lithium carbonate (P21/m) by SevenNet-0 (machine-learned potential) => energy of formation -1.91 eV/atom; vs experimental value: Li2CO3 (C2/c): formation enthalpy -1215.9 kJ/mol, or -2.1003 eV/atom (298 K)
Al2AsSb (Cm) by PBE => energy of formation -0.30 eV/atom
Li2Ag5 (C2/m) by PET-OMAD-S (machine-learned potential) => energy of formation -0.09 eV/atom
GaNbO4 (I-4m2) by BLYP (remark: doubtful: it includes the strain energy of another functional's geometry) => energy of formation -2.29 eV/atom
NiCuAl3 (P-3m1) by PBEsol => energy of formation -0.42 eV/atom
TaAsO5 (C2/c) by MACE-MPA-0 (machine-learned potential) (remark: doubtful: it relaxed to a cell whose proportions differ from the given one's by over 8%) => energy of formation -2.20 eV/atom
thorium germanate (I41/a) by r2SCAN => energy of formation -3.02 eV/atom
Ti2AlN (P63/mmc) by LDA (remark: doubtful: it includes the strain energy of another functional's geometry) => energy of formation -1.45 eV/atom
FeTeSe (Pmn21) by LAK (remark: doubtful: it includes the strain energy of another functional's geometry) => energy of formation 0.08 eV/atom
Cr2MoSi (Ama2) by PBEsol (remark: doubtful: it includes the strain energy of another functional's geometry) => energy of formation -0.33 eV/atom
orthorhombic PtSi (Pnma) by r2SCAN => energy of formation -0.69 eV/atom; vs experimental value: formation enthalpy -120 kJ/mol (298.15 K)
1T-tin disulfide, 2D sheet, 1L nanosheet by vdW-DF-cx (remark: doubtful: it includes the strain energy of another functional's geometry) => energy of formation -0.47 eV/atom
Sc6AlInN8 (P2) by PET-OMAD-S (machine-learned potential) => energy of formation -1.66 eV/atom
L12 trinickel aluminide by SevenNet-l3i5 (machine-learned potential) => energy of formation -0.46 eV/atom; vs experimental value: formation enthalpy -37.5 kcal/mol (L1_2)
WMo2Si6 (C222) by PBEsol => energy of formation -0.51 eV/atom
barium tellurate (I41/a) by TPSS (remark: doubtful: it includes the strain energy of another functional's geometry) => energy of formation -1.74 eV/atom
Hg2MgZn2S2Te3 (Pm) by SevenNet-l3i5+D3(BJ) (machine-learned potential) => energy of formation -0.43 eV/atom
Ga2In2As3Sb (Pmm2) by PET-OMAD-S (machine-learned potential) => energy of formation -0.19 eV/atom
rock-salt InN (Fm-3m) by SevenNet-0 (machine-learned potential) => energy of formation 0.25 eV/atom; vs experimental value: InN (P63mc): formation enthalpy -4.2 kcal/mol, or -0.0911 eV/atom (298 K)
Cs2ClI (R-3m) by MACE-MPA-0 (machine-learned potential) => energy of formation -1.86 eV/atom
MgNi2Ga (Fm-3m) by LDA (remark: doubtful: it includes the strain energy of another functional's geometry) => energy of formation -0.35 eV/atom
AlBNP (P3m1) by PET-OMAD-S (machine-learned potential) => energy of formation -0.80 eV/atom
cesium scandium molybdate (P-3m1) by PBE => energy of formation -2.46 eV/atom
Cd3ZnO4 (Pmmm) by r2SCAN => energy of formation -1.28 eV/atom
Na4SiGeSO5 (Cm) by PBEsol+D3(BJ) (remark: doubtful: it includes the strain energy of another functional's geometry) => energy of formation -1.91 eV/atom
Hf2TiVO8 (Cm) by PBE (remark: doubtful: it includes the strain energy of another functional's geometry) => energy of formation -2.97 eV/atom
TiBrCl3 (P1) by r2SCAN (remark: doubtful: it includes the strain energy of another functional's geometry) => energy of formation -1.72 eV/atom
CsTl3Sn2Cl12 (P-4m2) by LDA (remark: doubtful: it includes the strain energy of another functional's geometry) => energy of formation -1.36 eV/atom
Hf2TaNbTe8 (C2/m) by rev-vdW-DF2 => energy of formation -0.57 eV/atom
In2AlAs2Sb (P3m1) by r2SCAN => energy of formation -0.33 eV/atom
InGa3Sb4 (P-43m) by LDA => energy of formation -0.10 eV/atom
Al5P4Sb (Imm2) by PBEsol (remark: doubtful: it includes the strain energy of another functional's geometry) => energy of formation -0.45 eV/atom